Simulation summary

HSE06 run on MgZnO2 (Pmmn), (100) surface, 9.0 Å film finished: calculated smallest direct gap = 2.418 eV; vs experiment: MgZnO2 (alloy, P63mc): band gap 4.5 eV (film)
PBEsol run on Mn4GaGe (Cmcm) finished: E_form = 0.0 eV/atom
r²SCAN+D3(BJ) run on Bi3Te2S (P-3m1, no. 164), bromine replacing tellurium (6-fold site), substitution level 1/12 finished: ΔE_sub = -0.3 eV
r²SCAN+SOC run on ZrNi2Si2 (I4/mmm, no. 139), silver replacing zirconium, substitution level 1/5 finished: density of electronic states g(E) within roughly 0.4 eV on either side of the Fermi level = 0.538 states/eV per atom
r2SCAN run on Pd7Ag2(10-10) (P-31m, no. 162), 8.3 Å thick layer finished: electron work function = 4.6 eV
mBEEF run on In2S3 (Fddd), (010) surface, 10.7 Å film (remark: doubtful: it includes the strain energy of another functional's geometry) finished: surface energy = 0.2 J/m^2
r²SCAN+rVV10 run on AlGeTe3 (Cmc2_1, no. 36), two-dimensional crystal, 2-layer-thick film finished: electron work function = 5.3 eV
HISS run on Sr2PdAg (Fm-3m), (110) surface, 7.9 Å film finished: electron work function = 2.7 eV
PBEsol run on Sc2Mn2Ga2C(010) (C2/m, no. 12), 8.2 Å thick layer finished: density of electronic states g(E) within roughly 0.2 eV on either side of the Fermi level = 0.735 states/eV per atom, spin polarization around the Fermi energy = -3.53 %, maximum spin magnetic moment on a single atom = 2.150 μ_B
PBEsol run on Zr4AgZn (P4/mmm, no. 123) finished: volume = 20 Å³ per atom
HSE06 run on SrAl2Te4, (100) film, about 12 Å thick (on the ordered crystal's own axes) finished: electron affinity (EA) = 3.5 eV
PBEsol run on Zr6AlN(11-20) (R-3, no. 148), 4.2 Å thick layer finished: electron work function = 3.5 eV
rVV10 run on Hf3S2SeTe3 (P31m), sheet, 1 layer finished: E_form = -1.0 eV/atom
r2SCAN run on In7N2PAs4 (Imm2, no. 44), neutral native phosphorus interstitial, supercell of 28 atoms finished: total magnetic moment per cell = 0.966 μ_B, maximum spin magnetic moment on a single atom = 0.143 μ_B
HSE06 run on CsZnAs(11-20) (P-6m2, no. 187), 10.6 Å thick layer finished: calculated band gap = 1.6 eV
rev-vdW-DF2 run on La2Cu3Ga (Fmmm, no. 69), palladium replacing copper (site 2 of 2), Pd doping level: 16.7% finished: density of electronic states g(E) within roughly 0.4 eV on either side of the Fermi level = 0.788 states/eV per atom